Computed values

Cs2Te3 (Cmc21) was studied in r2SCAN, where its lattice parameter along the a axis equals 8.710 Å, its cell length b equals 12.34 Å, its c lattice constant equals 8.753 Å, its crystal density equals 4.577 g/cc, its mean NN distance equals 3.222 Å and its shortest Cs–X distance (X in the first shell) equals 3.841 Å.
O2Ti (P6_422, no. 181) (-1% isotropic strain within the (0001) plane) was studied in PBEsol, where its atomic volume equals 19.5 Å^3/atom. Experiment gives unstrained O2Ti (P42/mnm) a volume of 10.40 Å³/atom (diffraction).
Within PBE+D4, InTe (P-6m2, no. 187) (-1.5% isotropic strain within the (0001) plane) is found to have an atomic volume of 34.8 Å^3/atom. When unstrained InTe (Fm-3m) is measured, the volume is 29.22 Å³/atom (diffraction).
AlLaO8Ta2 (C2, no. 5) (+1% isotropic strain within the (100) plane) was studied in HSE06, where its calculated E_g^dir equals 5.034 eV.
Within PBEsol, SZn (P6_3mc, no. 186) (+1% isotropic strain within the (0001) plane) is found to have a hole effective mass (harmonic mean over directions) of 0.360 m₀, a total energy per atom referenced to zero strain of 1.617 meV per atom and an average in-plane stress (tensile positive) of 1.550 GPa. When unstrained SZn (phase not stated) is measured, the hole mass is 0.58 m_e (300 K, zincblende and wurtzite not distinguished).
Within PBEsol, Sc2GaAlO6 (P-6m2) is found to have a K_0 of 197 GPa.
Within PET-OMat-S (machine-learned potential), Pb2TiVS6 (Pmm2) (-0.8% biaxial strain in the (001) plane) (remark: doubtful: it relaxed to a cell whose proportions differ from the given one's by over 8%) is found to have a total energy per atom referenced to zero strain of 0.866 meV per atom and an average in-plane stress (tensile positive) of -0.703 GPa.
KO8Ru4 (I4/m, no. 87) was studied in PBEsol, where its density of states within about 0.4 eV of the Fermi energy equals 0.703 states/eV per atom.